* ordered MoSe1.5Te0.5 in P3m1, trigonal, Br at the Se position (Br_Se) (site 1 of 3), -3% (0001) epitaxial strain, dopant fraction 1/12: LDA theoretical largest Eg near the Fermi energy 0.310 eV, theoretical gap between the highest occupied and lowest unoccupied levels 0.000 eV [measured: MoSe1.5Te0.5 (alloy, P63/mmc): optical gap = 1.42 eV (1 layer, photoluminescence peak)]
* C5 Si4 Ti1 in R3m, rhombohedral, Al at the Si position (Al_Si) (site 2 of 4), site fraction 1/16: GGA-PBE theoretical largest Eg near the Fermi energy 0.672 eV, theoretical gap between the highest occupied and lowest unoccupied levels 0.000 eV
* Ba1 Li1 O6 Re1 Sr1 in F-43m, cubic, W at the Re position (W_Re), site fraction 1/4: GGA-PBE theoretical largest Eg near the Fermi energy 1.813 eV, theoretical gap between the highest occupied and lowest unoccupied levels 0.000 eV
* S1 Se5 in C2, monoclinic, neutral S-on-Se antisite (S_Se) (site 2 of 3), 36 atoms per supercell: HSE06@PBE theoretical largest Eg near the Fermi energy 1.259 eV, theoretical gap between the highest occupied and lowest unoccupied levels 1.259 eV
* Bi1 Nb2 O10 Ta1 in Amm2, orthorhombic: HSE theoretical largest Eg near the Fermi energy 2.642 eV, theoretical gap between the highest occupied and lowest unoccupied levels 2.642 eV
* Sb2 Se2 Te1 in R3m, rhombohedral, P at the Te position (P_Te), site fraction 1/7: LDA theoretical largest Eg near the Fermi energy 0.294 eV, theoretical gap between the highest occupied and lowest unoccupied levels 0.000 eV
* low cristobalite (silica), Ga at the Si position (Ga_Si), 12.5% Ga doping: GGA-PBE theoretical largest Eg near the Fermi energy 5.091 eV, theoretical gap between the highest occupied and lowest unoccupied levels 0.000 eV [measured: undoped SiO2 (phase not stated): band gap = 9.0 eV (300 K)]
* SnGeSi4N8 in R3m, neutral N vacancy (next to 1 Ge and 3 Si), 28-atom cell: HSEsol theoretical largest Eg near the Fermi energy 0.971 eV, theoretical gap between the highest occupied and lowest unoccupied levels 0.000 eV
* Cd2HgZn2S5 in R3m: r²SCAN theoretical largest Eg near the Fermi energy 1.054 eV, theoretical gap between the highest occupied and lowest unoccupied levels 1.054 eV
* ordered Sn0.125Si0.875C in Pm, monoclinic, neutral Si vacancy (V_Si) (site 1 of 7), 32 atoms per supercell: HSE06@PBE theoretical largest Eg near the Fermi energy 0.929 eV, theoretical gap between the highest occupied and lowest unoccupied levels 0.535 eV
* C1 N4 Si2 in Aea2, orthorhombic: HSE06@PBE theoretical largest Eg near the Fermi energy 5.801 eV, theoretical gap between the highest occupied and lowest unoccupied levels 5.801 eV
* ordered Zn0.5Cd0.5Se0.75Te0.25 in P3m1, trigonal, neutral Cd vacancy (V_Cd) (next to 4 Se), 32 atoms per supercell: GGA-PBE theoretical largest Eg near the Fermi energy 0.920 eV, theoretical gap between the highest occupied and lowest unoccupied levels 0.000 eV
* CdI2-type platinum dioxide, Cl at the O position (Cl_O), site fraction 1/18: PBE+D3(BJ) theoretical largest Eg near the Fermi energy 0.820 eV, theoretical gap between the highest occupied and lowest unoccupied levels 0.000 eV [measured: PtO2 (P-3m1): band gap = 1.8 eV (nanostructure, quoted from Jin et al.)]
* boron nitride in Cmc21, orthorhombic, +1.6% biaxial strain in the (11-20) plane: HSE06@PBE theoretical largest Eg near the Fermi energy 6.519 eV, theoretical gap between the highest occupied and lowest unoccupied levels 6.519 eV [measured: unstrained BN (hexagonal layered, P63/mmc): band gap = 6.08 eV (two-photon excitation spectroscopy)]
* ordered Hf0.25Zr0.25Ti0.5O2 in Pmm2, orthorhombic: r²SCAN theoretical largest Eg near the Fermi energy 2.408 eV, theoretical gap between the highest occupied and lowest unoccupied levels 2.408 eV
* NbSeSBr2 in C2/m, P substituting for S, 1 in 6: GGA-PBE theoretical largest Eg near the Fermi energy 0.452 eV, theoretical gap between the highest occupied and lowest unoccupied levels 0.163 eV